{"compound": "ferroelectric NNaO₂", "method": "HSE06", "theoretical electronic band gap [eV]": 4.4, "measured": "optical gap = 3.22 eV (77 K, optical absorption onset)"}
{"compound": "C₂SiTa", "space_group": "P3m1, trigonal", "system": "(112̄0) surface, 8.0 Å film", "method": "PBEsol", "density of states N(E) averaged over approximately EF ± 0.2 eV [states/eV per atom]": 0.250}
{"compound": "InTe", "space_group": "I4/mcm, tetragonal", "method": "HSE06", "theoretical electronic band gap [eV]": 0.0, "measured": "band gap = 0.22 eV (polycrystal, optical absorption)"}
{"compound": "ordered Zr₀.₅Ti₀.₅N", "space_group": "C2/m, monoclinic", "system": "neutral Ti vacancy (site 1 of 2), 24-atom cell", "method": "PBEsol", "density of states N(E) averaged over approximately EF ± 0.4 eV [states/eV per atom]": 0.335}